First-principles data

According to DFT (r2SCAN), CaAgSbO4 in #82 has a V/N of 19 A^3/atom.

At the B3PW91 level, LiGeP in #160 shows a V/N of 19 A^3/atom.

At the r2SCAN+rVV10 level, Rb2AuBr3Cl in #38 shows a V/N of 35 A^3/atom.

At the PET-OMAD-S (machine-learned potential) level, InAl4SbAs4 in R3m shows a V/N of 25 A^3/atom.

According to MS-B86bl, CaMgS2O8 in #164 has a V/N of 13 A^3/atom.

According to r2SCAN+D3(BJ), P4Te3 in #166 (at 1.5 GPa) has a V/N of 21 A^3/atom.

At the revTPSS level, Mo in Im-3m (-0.8% biaxial strain in the (111) plane) shows a V/N of 15 A^3/atom. As measured, unstrained Mo (Im-3m) has a volume of 15.58 Å³/atom (diffraction).

According to PET-MAD-S 1.6+D3(BJ) (machine-learned potential), β-mercuric sulfide (uniaxial [001] strain of -1%) has a V/N of 26 A^3/atom. In the lab, unstrained HgS (F-43m) shows a volume of 25.05 Å³/atom (diffraction).

According to PET-MAD-S 1.6 (machine-learned potential), Al2Ga4PAs5 in Pmm2 has a V/N of 22 A^3/atom.

According to DFT (r2SCAN), Sc2ZnO4 in #160 has a V/N of 12 A^3/atom.

At the DFT (LDA) level, Cu3Al in I4/mmm shows a V/N of 12 A^3/atom.

At the PET-OMAD-S (machine-learned potential) level, YScO4 in #8 (at 6 GPa) shows a V/N of 11 A^3/atom.

According to PET-OMat-S (machine-learned potential), indium(III) phosphide in #136 has a V/N of 28 A^3/atom. As measured, InP (F-43m) has a volume of 25.41 Å³/atom (diffraction).

At the PET-OMAD-S+D3(BJ) (machine-learned potential) level, CdS in R3m shows a V/N of 24 A^3/atom. As measured, CdS (F-43m) has a volume of 24.81 Å³/atom (diffraction).

According to AM05, A15 Nb3Rh has a V/N of 17 A^3/atom. In experiments on it, the volume is 16.73 Å³/atom (diffraction).

At the DFT (r2SCAN) level, Ba2AuAs in #225 shows a V/N of 32 A^3/atom.

According to rVV10, Lu2In2Se5S in #8 has a V/N of 28 A^3/atom.

According to r2SCAN+D3(BJ), sudovikovite (platinum(IV) selenide) has a V/N of 21 A^3/atom. In the lab, PtSe2 (P-3m1) shows a volume of 20.18 Å³/atom (diffraction).

At the hybrid DFT (HSE06) level, In3AlNSb3 in #38 shows a V/N of 28 A^3/atom.

According to PET-OMat-S (machine-learned potential), AuCd2InSe4 in Cm has a V/N of 29 A^3/atom.

At the HISS level, LuPb in Cmcm shows a V/N of 28 A^3/atom.

According to optB88-vdW, YScZn6 in #123 has a V/N of 17 A^3/atom.

At the r2SCAN+rVV10 level, cubic rhenium(VI) oxide shows a V/N of 13 A^3/atom. In experiments on it, the volume is 13.02 Å³/atom (diffraction).

According to DFT (r2SCAN), MoWN2 in #187 has a V/N of 12 A^3/atom.

At the MACE-MPA-0 (machine-learned potential) level, Mg2ZnSSe2 in #36 shows a V/N of 25 A^3/atom.

At the DFT (r2SCAN) level, In2AsSb in #8 shows a V/N of 32 A^3/atom.

At the DFT (r2SCAN) level, SnB2TiS6 in #148 (+0.5% biaxial strain parallel to (0001)) shows a V/N of 20 A^3/atom.

According to optB88-vdW, TiWS2Te2 in #187 (uniaxial [11-20] strain of +1%) has a V/N of 22 A^3/atom.

At the r2SCAN+rVV10 level, NbWHfC3 in #156 shows a V/N of 14 A^3/atom.

At the GAM level, In3Al2P2Sb3 in #160 (-3% biaxial strain parallel to (0001)) shows a V/N of 29 A^3/atom.

According to SCAN+rVV10, tetragonal zirconium oxide (at 15 GPa) has a V/N of 10 A^3/atom. As measured, ZrO2 (P42/nmc) at ambient pressure has a volume of 11.16 Å³/atom (diffraction).

According to DFT (PBEsol), Mg2Ag4Si2SeS7 in #6 has a V/N of 21 A^3/atom.